PET-OMAD-S (machine-learned potential) predicts that MgCdSi2Sb4 (I-4) has an elastic constant C44 of 26.13 GPa, a highest zone-centre vibration of the computed cell of 331.4 cm⁻¹, a Poisson's ratio (Hill average) of 0.329, a longitudinal speed of sound in a polycrystal of 3.875 km/s, a transverse speed of sound in a polycrystal of 1.955 km/s and an elastic Debye temperature of 210.6 K.
rev-vdW-DF2 predicts that TaSe2 (R-3m) has a lowest optical phonon at the zone centre (negative if imaginary) of 148.2 cm⁻¹.
PBEsol predicts that Cd3SnTe4 (I-42m) has a lattice constant a of 6.656 Å, a lattice constant c of 13.27 Å, a density of 5.458 g/cm³ and a mean distance to the nearest neighbour of 2.849 Å.
PBEsol predicts that defect chalcopyrite cadmium indium telluride (I-4) has a lattice constant a of 6.234 Å, a lattice constant c of 12.42 Å, a density of 5.865 g/cm³ and a mean distance to the nearest neighbour of 2.808 Å. Measurements on it find a = 6.23 Å (thiogallate, x-ray powder diffraction) and a density of 5.9 g/cm³ (defect chalcopyrite).
HISS predicts that Hf2NbAg (P4/mmm) (remark: doubtful: it relaxed to a cell whose proportions differ from the given one's by over 8%) has a computed band gap of 0.00 eV.
vdW-DF predicts that KMoCl6 (R-3) has a density of states within about 0.2 eV of the Fermi level of 0.743 states/eV per atom, a spin polarisation near the Fermi level of 99.94 % and a largest spin moment on one atom of 0.902 μB.
PBEsol predicts that discandium trisulfide (C2/c) (remark: without LO-TO splitting) has a highest zone-center phonon of 356 cm-1.
rev-vdW-DF2 gives Na2Ag3Br5 (C2/m) (remark: doubtful: it includes the strain energy of another functional's geometry) a formation energy of -1.07 eV/atom.
r2SCAN predicts that SnSi5 (I-4m2) (4.5 GPa) (remark: without LO-TO splitting) has a highest zone-center phonon of 511 cm-1.
HSE06 predicts that ZrV5C6 (P4/mmm) has a computed band gap of 0.00 eV.
PBEsol predicts that ZrAg5 (P-62m) has a bulk modulus of 124 GPa.
PBEsol predicts that CaYAgIn (F-43m) has an elastic constant C44 of 41.38 GPa, a Drude plasma energy (mean over directions) of 4.404 eV, a resistivity times mean free path, ρλ (mean over directions) of 14.23 10⁻¹⁶ Ω m², a Poisson's ratio (Hill average) of 0.310, a longitudinal speed of sound in a polycrystal of 3.885 km/s and a transverse speed of sound in a polycrystal of 2.038 km/s.
PET-MAD-S 1.6 (machine-learned potential) gives dipotassium ditelluride (Pbam) ((001) in-plane biaxial strain of -2.4%) a volume of 34.3 Å³/atom. Experiment gives unstrained KTe (P63/mmc) a volume of 42.70 Å³/atom (diffraction).
LDA predicts that CaGa2Se2Te2 (C2) has a formation energy of -0.77 eV/atom.
PBE0 gives CsRbPb2STe2 (Cm) (remark: doubtful: it includes the strain energy of another functional's geometry) an energy of mixing from Cs2Pb2STe2 and Rb2Pb2STe2 in the C2/m structure of 1.821 meV/atom.
PET-OMat-S (machine-learned potential) gives CuIn2 (P4/mmm) a formation energy of 0.07 eV/atom.
MACE-MPA-0 (machine-learned potential) gives CaNiPN (P4/nmm) an elastic constant C44 of 77.16 GPa, a Poisson's ratio (Hill average) of 0.255, a longitudinal speed of sound in a polycrystal of 6.860 km/s, a transverse speed of sound in a polycrystal of 3.932 km/s and an elastic Debye temperature of 542.8 K.
r2SCAN gives wolframite-type MgWO4 (P2/c) (+1% biaxial strain in the (001) plane) a volume of 11.1 Å³/atom. In the lab, unstrained MgWO4 (P2/c) shows a volume of 11.00 Å³/atom (diffraction).
PBEsol predicts that CuSn (P6/mmm) (remark: without LO-TO splitting) has a highest zone-center phonon of 200 cm-1.
GFN1-xTB (tight binding) gives ordered Ge0.25Si0.75 (R3m) ((0001) in-plane biaxial strain of +0.8%) a volume of 22.8 Å³/atom.
HSE06 predicts that Fr2Cu2TiTe4 (C222) has a computed band gap of 1.65 eV.
MN12-SX gives SrZrPd2 (P4/mmm) ((001) in-plane biaxial strain of -1%) a computed band gap of 0.00 eV.
r2SCAN gives magnesium germanium diphosphide (I-42d) ((100) in-plane biaxial strain of -1%) a volume of 21.8 Å³/atom.
PBEsol predicts that GdAuF6 (R-3) has a formation energy of -2.37 eV/atom.
PBEsol predicts that In2Al2NAs3 (P-4m2) has a formation energy of -0.17 eV/atom.
r2SCAN predicts that La2PdZnAs2O2 (P-4m2) (+2.4% biaxial strain in the (110) plane) has a lowest optical phonon at the zone centre (negative if imaginary) of 40.82 cm⁻¹.
PBEsol gives Ti4SbN2S (P-6m2) an elastic constant C33 of 287.4 GPa, an elastic constant C44 of 119.0 GPa, a Poisson's ratio (Hill average) of 0.285, a longitudinal speed of sound in a polycrystal of 6.992 km/s, a transverse speed of sound in a polycrystal of 3.832 km/s and an elastic Debye temperature of 541.8 K.
r2SCAN gives AgAuSn4Bi6 (P1) a mean distance from Au to its 4 nearest neighbours of 2.781 Å.
GW (G0W0@PBEsol) predicts that Li4AgCl5 (R3m) (+1% uniaxial strain parallel to [1-100]) has a computed band gap of 4.91 eV.
HSE12s predicts that Mg3Hf3NiPd5 (Cmm2) (at 16 GPa) has a volume of 15.3 Å³/atom.
PET-MAD-S 1.6+D3(BJ) (machine-learned potential) predicts that Ba2AgSb (Fm-3m) has a formation energy of -0.89 eV/atom.
r2SCAN+rVV10 predicts that B3N2Sb (R32) has a density of 3.463 g/cm³, a mean distance to the nearest neighbour of 1.588 Å, a lattice constant a of 4.390 Å, a lattice constant c of 31.40 Å and a mean distance from the Sb site to its 3 nearest neighbours of 2.272 Å.